{"compound": "HfZrTiTe6", "space_group": "Cm", "system": "nanosheet, layer count 1", "method": "rev-vdW-DF2", "E_form [eV/atom]": -0.70}
{"compound": "Al2BPAs2", "space_group": "P3m1", "method": "DFT (r2SCAN)", "E_form [eV/atom]": -0.23}
{"compound": "Si2SSe3", "space_group": "C2/m", "method": "BEEF-vdW", "remark": "doubtful: it includes the strain energy of another functional's geometry", "E_form [eV/atom]": -0.51}
{"compound": "BaPd2GaSb", "space_group": "P4/nmm", "method": "hybrid DFT (HSE06)", "remark": "doubtful: it includes the strain energy of another functional's geometry", "E_form [eV/atom]": -0.88}
{"compound": "BaMgAuAg", "space_group": "R3m", "method": "r2SCAN-L", "remark": "doubtful: it includes the strain energy of another functional's geometry", "E_form [eV/atom]": -0.47}
{"compound": "CdHg4SSe4", "space_group": "Imm2", "method": "r2SCAN+D4", "E_form [eV/atom]": -0.34}
{"compound": "KTlAu2Te2", "space_group": "P-3m1", "method": "DFT (r2SCAN)", "E_form [eV/atom]": -0.50}
{"compound": "Mg2AlGa3Te8", "space_group": "C2", "method": "DFT (PBEsol)", "E_form [eV/atom]": -0.45}
{"compound": "SnGePt2O8", "space_group": "Immm", "method": "BEEF-vdW", "E_form [eV/atom]": -1.01}
{"compound": "AlGe2Sb", "space_group": "I-42d", "method": "DFT (PBEsol)", "E_form [eV/atom]": 0.07}
{"compound": "W2O3I2Br2", "space_group": "P1", "method": "r2SCAN+rVV10", "E_form [eV/atom]": -1.42}
{"compound": "TaNiGe", "space_group": "Pnma", "method": "MACE-MPA-0 (machine-learned potential)", "E_form [eV/atom]": -0.44}
{"compound": "KRhF6", "space_group": "R-3", "method": "DFT (PBEsol)", "E_form [eV/atom]": -1.87}
{"compound": "Sc4GaAlN2", "space_group": "P-6m2", "method": "DFT-LDA", "remark": "doubtful: it includes the strain energy of another functional's geometry", "E_form [eV/atom]": -1.43}
{"compound": "Cd8La2LiZn", "space_group": "Pmm2", "method": "PET-OMAD-S (machine-learned potential)", "E_form [eV/atom]": -0.21}
{"compound": "Pb2TiSnO6", "space_group": "I4mm", "method": "DFT-LDA", "E_form [eV/atom]": -2.06}
{"compound": "Hf2PdH2", "space_group": "I4/mmm", "method": "r2SCAN+SOC", "remark": "doubtful: it includes the strain energy of another functional's geometry", "E_form [eV/atom]": -0.56}
{"compound": "Ta5TiC5Si", "space_group": "Cm", "method": "r2SCAN+D3(BJ)-ATM+SOC", "remark": "doubtful: it includes the strain energy of another functional's geometry", "E_form [eV/atom]": -0.63}
{"compound": "NiAuSnBi", "space_group": "P3m1", "method": "hybrid DFT (HSE06)", "remark": "doubtful: it includes the strain energy of another functional's geometry", "E_form [eV/atom]": -0.12}
{"compound": "Hf2TeSe7", "space_group": "Pm", "method": "DFT-LDA", "remark": "doubtful: it includes the strain energy of another functional's geometry", "E_form [eV/atom]": -0.74}
{"compound": "Cu21SiGe2", "space_group": "Immm", "method": "DFT (r2SCAN)", "E_form [eV/atom]": -0.01}
{"compound": "NiAs-type IrSn", "space_group": "P63/mmc", "method": "SOGGA", "E_form [eV/atom]": -0.23}
{"compound": "Cd3Hg2S5", "space_group": "Imm2", "method": "DFT (PBEsol)", "E_form [eV/atom]": -0.44}
{"compound": "IrSn2Pb2", "space_group": "Pnc2", "method": "SCAN+rVV10", "remark": "doubtful: it includes the strain energy of another functional's geometry", "E_form [eV/atom]": -0.05}
{"compound": "Ta3W2C5", "space_group": "Immm", "method": "DFT (r2SCAN)", "E_form [eV/atom]": -0.35}
{"compound": "Pd6In2SnSb", "space_group": "Pmm2", "method": "OFR2", "remark": "doubtful: it includes the strain energy of another functional's geometry", "E_form [eV/atom]": -0.41}
{"compound": "Ir4P5N3", "space_group": "P1", "method": "N12", "E_form [eV/atom]": -0.18}
{"compound": "ZrScAl6", "space_group": "Fm-3m", "method": "r2SCAN+rVV10", "remark": "doubtful: it includes the strain energy of another functional's geometry", "E_form [eV/atom]": -0.51}
{"compound": "Au3Cu2Ge", "space_group": "P4/mmm", "method": "DFT (r2SCAN)", "E_form [eV/atom]": 0.06}
{"compound": "TaMo3Ru10Co2", "space_group": "I4/mmm", "method": "DFT (r2SCAN)", "E_form [eV/atom]": -0.02}
{"compound": "MoSe2", "space_group": "Pa-3", "experiment": "MoSe2 (P63/mmc): formation enthalpy = -234.2 kJ/mol (powder, 298.15 K, fluorine-combustion calorimetry)", "method": "revTPSS", "remark": "doubtful: it includes the strain energy of another functional's geometry", "E_form [eV/atom]": -0.14}
{"compound": "CdTe", "space_group": "Pbca", "experiment": "CdTe (F-43m): formation enthalpy = -24.3 kcal/mol (298 K)", "method": "rVV10", "remark": "doubtful: it includes the strain energy of another functional's geometry", "E_form [eV/atom]": -0.32}